Calculated properties

Crystal; Space group; System; Method; Remark; Result; experimental value
MoReSn2Se8; P3m1; -; rev-vdW-DF2; -; formation enthalpy -0.17 eV per atom; -
WTi3C4; R-3m; -1% biaxial strain in the (0001) plane; DFT (PBEsol); -; "electronic DOS in a window of about ±0.2 eV centered on the Fermi energy 0.265 states/eV per atom; strain energy Es 3.904 meV per atom; average in-plane stress (σxx + σyy)/2 (tensile > 0) -6.357 GPa"; -
VSe2; -; free-standing 2D crystal, biaxial in-plane strain ε = +0.5%; HSE06 hybrid DFT; not the ground state; computed electronic band gap 0.00 eV; -
Ti2GaAl; Pmmm; -; DFT (PBE); -; longest Ga–X distance (X = first-shell neighbor) 2.833 Å; -
ZrSiC2; #186; -; DFT (PBEsol); -; mh* (harmonic average over directions) 0.730 m0; -
CaCd2P2; P-3m1; -1.6% uniaxial strain along [11-20]; DFT (PBEsol); -; "lattice parameter a 4.250 Å; length of lattice vector c 6.959 Å; ρ_calc 5.039 g/cm3; average nearest-neighbor distance ⟨dNN⟩ 2.657 Å; minimum first-shell distance around Cd 2.587 Å; longest Cd–X distance (X = first-shell neighbor) 3.104 Å"; "unstrained CaCd2P2 (CaAl2Si2 type, P-3m1): density 4.87 g/cm³ (X-ray density, X-ray diffraction); unstrained CaCd2P2 (P-3m1): a = 4.277, c = 7.031 Å (diffraction)"
InGa3N4; #115; -; DFT (PBEsol); -; "elastic tensor component C33 244.8 GPa; elastic tensor component C44 121.3 GPa; Voigt-Reuss-Hill Poisson ratio ν_VRH 0.283; Vickers hardness predicted by an empirical model 13.22 GPa; aggregate compressional wave velocity VP 6.715 km/s; isotropic aggregate VS 3.697 km/s"; -
In2GaN3; P3m1; -4.5% biaxial strain in the (0001) plane; DFT (PBEsol); -; "strain energy Es 53.91 meV per atom; average in-plane stress (σxx + σyy)/2 (tensile > 0) -14.28 GPa"; -